Crystal	Space group	System	Theory	Average volume per atom [Å³ per atom]	expt.
In₆SbAs₅	P3m1, trigonal	-2% uniaxial strain along [0001]	DFT (PBEsol)	29	-
Pt₆Ge₂Si	P-62m, hexagonal	+1% uniaxial strain along [1-100]	SevenNet-0 (machine-learned potential)	16	-
SrSiSb	R3, rhombohedral	-	PET-OMAD-S (machine-learned potential)	29	-
Al2B4N5P	Cm	-0.8% biaxial strain in the (001) plane	rev-vdW-DF2	12	-
In₃P₂Sb	I-4m2, tetragonal	-	DFT (r2SCAN)	29	-
tungsten trisulphide	P-42₁m, tetragonal	-	DFT (PBEsol)	25	-
calcite lutetium orthoborate	R-3c, rhombohedral	-	MS2	11	volume 11.31 Å³/atom (diffraction)
wurtzite gallium(III) nitride	P6₃mc, hexagonal	-1% biaxial strain in the (0001) plane	Stillinger-Weber (force field)	11	unstrained GaN (P63mc): volume 11.52 Å³/atom (diffraction)
InGaTe2	P-3m1	-	r2SCAN+rVV10	33	-
InAlNAs	Pmm2, orthorhombic	-	DFT (PBEsol)	18	-
Ag-Pt-Au compound AgPt₃Au₂	C2, monoclinic	-0.8% biaxial strain in the (001) plane	DFT (r2SCAN)	16	-
CaMnSi	P4/nmm	-	DFT (PBE)	20	volume 20.81 Å³/atom (diffraction)
EuAl2Si2	P-3m1	+1.5% uniaxial strain along [0001]	PET-OMat-S (machine-learned potential)	22	unstrained EuAl2Si2 (P-3m1): volume 21.98 Å³/atom (293 K, diffraction)
ordered Ge₀.₇₅Si₀.₂₅	P-6m2, hexagonal	-	PET-MAD-S 1.6 (machine-learned potential)	22	-
calcium carbodiimide	R-3m, rhombohedral	-	DFT (PBE)	15	volume 14.54 Å³/atom (diffraction)
InVC₂ (indium vanadium carbide)	R3m, rhombohedral	+1.5% biaxial strain in the (11-20) plane	DFT (PBE)	14	-